Calculated properties

CsAgBr2 in R-3m, rhombohedral / r2SCAN+D4 (remark: doubtful: it includes the strain energy of another functional's geometry) / energy of formation -1.3 eV per atom
Cu3AuSn4Sb4 in P-43m / r²SCAN (remark: doubtful) / highest zone-centre vibration of the computed cell 128.5 cm⁻¹
CsCl-type CoGa, (111)-plane biaxial strain: +1% / GGA-PBEsol / volume 12 Å³ per atom [experiment: unstrained CoGa (Pm-3m): volume = 11.92 Å³/atom (diffraction)]
Heusler ZrPd2Al in Fm-3m, cubic / PBEsol+DMFT / largest lasting moment of a d shell in the paramagnet 0.031 μB / largest instantaneous moment of a d shell 0.776 μB / mass enhancement of the quasiparticles 1.014
PdZn3 in P63/mmc, hexagonal / GGA-PBEsol / volume 14 Å³ per atom
BaPtGaSn2 in I4mm, tetragonal / r²SCAN / volume 25 Å³ per atom
CsKLi2Se2 in P4mm, tetragonal / r²SCAN / volume 28 Å³ per atom
TlInS in Cmcm, -2.4% biaxial strain in the (001) plane, other dimensions held / GGA-PBEsol / density of states within about 0.2 eV of the Fermi level 0.199 states/eV per atom / energy relative to the unstrained cell 8.794 meV/atom / mean in-plane stress, positive in tension -2.395 GPa